DFT results

When Ta2NiSe6 [P-3m1] is calculated with r2SCAN+rVV10, the volume is 21.1 Å^3/atom.
When Sr2Sn [Pnma] (temperature: 600, bands: hse06, carriers: electrons, doping: 19) is calculated with phonons at Γ and the response to a field (r2SCAN), the zero-frequency dielectric constant ε(0) given to AMSET is 23.7 and the effective polar optical phonon energy is 15 meV.
When Rb4LiSn8TeI2BrCl16 [P1] is calculated with HSEsol, the volume is 32.2 Å^3/atom.
We ran r2SCAN+U on the (01-12) surface of Tl2NiMnO6 [R3] (remark: may be polar) and found that its surface energy per unit area is 1.34 J/m^2.
We ran r2SCAN meta-GGA on YNi4As2 [P42/mnm] and found that its ρ_ph(300 K) along the best-conducting direction (r2SCAN) is 25.86 micro-ohm cm, its ratio of the largest to the smallest principal resistivity calculated with r2SCAN is 2.26, its phonon contribution to the electrical resistivity at 77 K (Ziman formula) is 6.05 micro-ohm cm, its r2SCAN relative temperature coefficient of the electron-phonon resistivity, d(ln ρ)/dT, at room temperature is 0.365 % per K, its τ_Drude (300 K, r2SCAN) is 15.0 fs and its r2SCAN plasma frequency is 2.82 eV.
We ran r2SCAN meta-GGA on the (110) surface of Sr4La5C18 [P4/mmm] and found that its surface energy per unit area is 0.52 J/m^2.
In the lab, V2O5 (Pmmn) shows a volume of 12.80 Å³/atom (292 K, diffraction). We ran r2SCANh on B-V2O5 and found that its volume is 10.1 Å^3/atom.
We ran r2SCAN+rVV10 on Ba(IO3)2 [P21] and found that its volume is 18.1 Å^3/atom.
We ran r2SCAN meta-GGA on Hg3UO6 [R-3] and found that its bulk modulus B_0 is 51 GPa.
When LuVO4 (I41/amd) is measured, the bulk modulus is 147 GPa (powder, high-pressure X-ray diffraction in methanol-ethanol). When scheelite LuVO4 is calculated with r2SCAN meta-GGA, the bulk modulus B_0 is 166 GPa.
When Ti6CoIr [Pm-3] is calculated with r2SCAN meta-GGA, the mass density is 7.30 g/cm³, the cohesive energy per atom is 5.33 eV per atom and the N(E_F) is 0.873 per eV per atom.
We ran revTPSS on Sc2WC2N [P-3m1] and found that its volume is 11.1 Å^3/atom.